Calculated properties

Measurements on Mo2Se3Te (alloy, P63/mmc) find an optical gap of 1.42 eV (1 layer, photoluminescence peak). We ran optB88-vdW on Mo2Se3Te (P3m1) and found that its computed band gap is 0.61 eV.